Simulation summary

Within mBJ, H2ZrTeO6 in R-3, rhombohedral (remark: doubtful) is found to have a hole mass (harmonic mean over directions) of 1.427 m_e.

Hf5N5O2 in C2/m, monoclinic (uniaxially strained by -1% along [010]) was studied in SCAN, where its calculated band gap equals 0.00 eV.

SrCaSn2O6 in P4/mmm, tetragonal was studied in LDA+U, where its calculated smallest direct gap equals 1.596 eV.

Within GGA-PBEsol, HgZnSeTe in R3m, rhombohedral (-1% equibiaxial strain in (10-10)) is found to have a lowest optical phonon at the zone centre (negative if imaginary) of 22.08 cm⁻¹.

Within GGA-PBEsol, ScGaAl2O6 in Cm, monoclinic is found to have an energy of formation of -2.92 eV per atom.

Mo3ReS8 in Imm2 (at 2 GPa) was studied in GFN1-xTB (tight binding) (remark: doubtful: it relaxed to a cell whose proportions differ from the given one's by over 8%), where its volume equals 17.1 Å³ per atom.

ZrW4Ti3Si8 in Pm, monoclinic (uniaxially strained by -1.5% along [100]) was studied in GGA-PBE, where its density of states within about 0.4 eV of the Fermi level equals 0.599 states/eV per atom, its largest spin moment on one atom equals 0.000 μB, its energy relative to the unstrained cell equals 1.719 meV/atom and its uniaxial stress, positive in tension equals -2.686 GPa.

Within GGA-PBEsol, Si3C2Ge in I-4m2, tetragonal is found to have a lattice constant a of 3.253 Å, a lattice constant c of 14.84 Å, a density of 3.826 g/cm³, a mean distance to the nearest neighbour of 1.986 Å, a shortest distance from Si to its first shell of neighbours of 1.916 Å and a longest distance from Si to its first shell of neighbours of 1.931 Å.

Cu2GaInSe4 in I-4, tetragonal was studied in r2SCAN meta-GGA (remark: doubtful: it includes the strain energy of another functional's geometry), where its energy of formation equals -0.56 eV per atom.

Within r2SCAN meta-GGA, PbZrO3 in P4mm, tetragonal (+1.2% equibiaxial strain in (100)) is found to have a mean electron mass of 0.34 electron masses.

In2GaAlO6 in P-6m2 was studied in GGA-PBE, where its energy of formation equals -1.95 eV per atom.

TaHfSe4 in P-6m2 was studied in DFT-LDA, where its density of states within about 0.2 eV of the Fermi level equals 0.490 states/eV per atom.

Within rev-vdW-DF2, SnPb3O4 in I4mm, tetragonal (+2.4% biaxial strain in (001), no Poisson relaxation) is found to have a mean distance to the nearest neighbour of 2.291 Å, a shortest distance from O to its first shell of neighbours of 2.240 Å and a longest distance from O to its first shell of neighbours of 2.383 Å.

LaZnSbS in P4/nmm, tetragonal (-4.5% equibiaxial strain in (100)) was studied in GGA-PBE, where its energy relative to the unstrained cell equals 13.21 meV/atom and its mean in-plane stress, positive in tension equals -1.958 GPa.

La2ScAl3O9 in P-3m1, trigonal was studied in r2SCAN meta-GGA, where its mean electron mass equals 0.91 electron masses.

Cd4Pb2S3Se3 in P3m1, trigonal was studied in GGA-PBE, where its mean electron mass equals 0.30 electron masses.

Within GGA-PBEsol, Sr2MnVO6 in P4/mmm, tetragonal is found to have a volume of 11.0 Å³ per atom.

Within WC, a freestanding sheet of WS2 (remark: doubtful) is found to have a mean electron mass of 0.30 electron masses.

Al4Se3S in P3m1, trigonal was studied in PBE+D3(BJ), where its density equals 3.301 g/cm³, its mean distance to the nearest neighbour equals 2.418 Å, its lattice constant a equals 3.685 Å, its lattice constant c equals 16.12 Å and its mean distance from the Al site to its 4 nearest neighbours equals 2.454 Å.

Within GGA-PBEsol, VCoSi in F-43m (+1% biaxial strain in the (001) plane) is found to have a volume of 13.0 Å³ per atom. Experimentally, unstrained VCoSi (Pnma) has a volume of 12.23 Å³/atom (293 K, diffraction).

zinc-blende SiGe in F-43m was studied in HSE06+SOC, where its calculated smallest direct gap equals 2.177 eV.

Ru3Pt in Pmm2 (+0.8% uniaxial strain along [010]) was studied in PET-OMat-S (machine-learned potential), where its volume equals 14.2 Å³ per atom.

L10 AuCu in P4/mmm (-1% biaxial strain in the (001) plane) was studied in PET-OMat-S (machine-learned potential), where its energy relative to the unstrained cell equals 0.446 meV/atom and its mean in-plane stress, positive in tension equals -0.514 GPa.

Within DFT-LDA, Mg2CeCu9 in P63/mmc, hexagonal (-3% equibiaxial strain in (11-20)) is found to have a lattice constant a of 4.830 Å, a lattice constant c of 15.26 Å, a density of 7.960 g/cm³, a mean distance to the nearest neighbour of 2.444 Å, a shortest distance from Ce to its first shell of neighbours of 2.754 Å and a longest distance from Ce to its first shell of neighbours of 3.332 Å. As measured, unstrained Mg2CeCu9 (hexagonal, ordered CeNi3-derived, P63/mmc) has a = 5.05, c = 16.29 Å (300 K, powder x-ray diffraction).

Within GGA-PBEsol, CuIn2AsS2 in I-4m2, tetragonal (remark: doubtful: differences from other cells or methods may come from unequal k-meshes, smearings or other settings; without LO-TO splitting) is found to have a top optical phonon of 304 cm⁻¹.

TaNbW2 in P2/m, monoclinic (+2% biaxial strain in (001), no Poisson relaxation) was studied in GGA-PBE, where its density of states within about 0.2 eV of the Fermi level equals 0.734 states/eV per atom.

Sb4P3Cl3 in Cm, monoclinic was studied in GGA-PBE, where its density of states within about 0.2 eV of the Fermi level equals 0.422 states/eV per atom.

Within r2SCAN meta-GGA, NbWTaSi6 in I4mm is found to have a volume of 14.2 Å³ per atom.

Within GGA-PBE, Sn5SSeTe3 in I4mm, tetragonal (+2% equibiaxial strain in (110)) is found to have a lattice constant a of 4.470 Å, a lattice constant c of 32.00 Å, a density of 5.651 g/cm³, a mean distance to the nearest neighbour of 2.919 Å, a shortest distance from Se to its first shell of neighbours of 2.790 Å and a longest distance from Se to its first shell of neighbours of 3.477 Å.

Pd3As in I-4, tetragonal (-2% equibiaxial strain in (001)) was studied in r2SCAN meta-GGA, where its density of states within about 0.4 eV of the Fermi level equals 0.408 states/eV per atom, its energy relative to the unstrained cell equals 4.713 meV/atom and its mean in-plane stress, positive in tension equals -2.474 GPa.

Hf2SnO6 in P-3m1, trigonal was studied in TPSS (remark: doubtful: it includes the strain energy of another functional's geometry), where its energy of formation equals -2.90 eV per atom.

AlGaN2 in Cm, monoclinic was studied in GGA-PBEsol, where its mean distance from the Al site to its 4 nearest neighbours equals 1.899 Å.